{"formula": "HgZnGaSb2", "sg": "P2/m", "case": "on the lattice of HgZnGaBi2", "xc": "LDA", "theoretical Eg [eV]": 0.00}
{"formula": "Ca3MgF8", "sg": "Cmmm", "case": "-2% biaxial strain in the (010) plane", "xc": "HSE06@PBE", "theoretical Eg [eV]": 8.74}
{"formula": "SrSiP2", "sg": "P3m1", "xc": "HSE06", "theoretical Eg [eV]": 0.00}
{"formula": "LaY4N5", "sg": "R-3m", "case": "+2% biaxial strain in the (0001) plane, other dimensions held", "xc": "PBE", "theoretical Eg [eV]": 0.23}
{"formula": "WSTe", "sg": "No. 160", "xc": "GW (G0W0@PBE)", "theoretical Eg [eV]": 0.76}
{"formula": "CaF2-type nickel disilicide", "case": "+0.75% [001]/[110] shear strain", "xc": "revPBE", "theoretical Eg [eV]": 0.00}
{"formula": "Al₃YN₄", "sg": "No. 6", "case": "using the InAl₃N₄ cell parameters", "xc": "GW (G0W0@PBE)", "theoretical Eg [eV]": 3.54}
{"formula": "GaCaN", "sg": "No. 129", "case": "biaxial ε∥ = +1.6%, (001) plane", "xc": "LDA", "theoretical Eg [eV]": 0.00}
{"formula": "monoclinic strontium carbide", "case": "uniaxial [001] strain of -3%", "xc": "PBE", "theoretical Eg [eV]": 2.24}
{"formula": "HgCd₃S₃Se", "sg": "No. 6", "xc": "HSE06", "theoretical Eg [eV]": 1.12}
{"formula": "rutile-type zirconia", "sg": "No. 136", "case": "biaxial ε∥ = -2.25%, (001) plane", "xc": "HSE06@PBE", "theoretical Eg [eV]": 5.64, "measured": "unstrained ZrO2 (phase not stated): band gap = 5.8 eV"}
{"formula": "InNdSr₂", "sg": "No. 225", "xc": "WC", "theoretical Eg [eV]": 0.00}
{"formula": "Si₂GeO₆", "sg": "No. 5", "case": "+1.6% biaxial strain parallel to (010), zero out-of-plane strain", "xc": "HSE06@PBE", "theoretical Eg [eV]": 6.38}
{"formula": "ZrGa2-type Al₂Ti", "case": "uniaxial [100] strain of -1.2%", "xc": "r2SCAN+rVV10", "theoretical Eg [eV]": 0.00}
{"formula": "Mo2S3Se", "sg": "P3m1", "xc": "r2SCAN+rVV10", "theoretical Eg [eV]": 0.78, "measured": "Mo2S3Se (alloy, P63/mmc): optical gap = 1.79 eV (1 layer, photoluminescence)"}
{"formula": "h-BN", "sg": "P63/mmc", "xc": "GW (G0W0@PBE)", "theoretical Eg [eV]": 5.08, "measured": "band gap = 6.4 eV (hexagonal, approximate)"}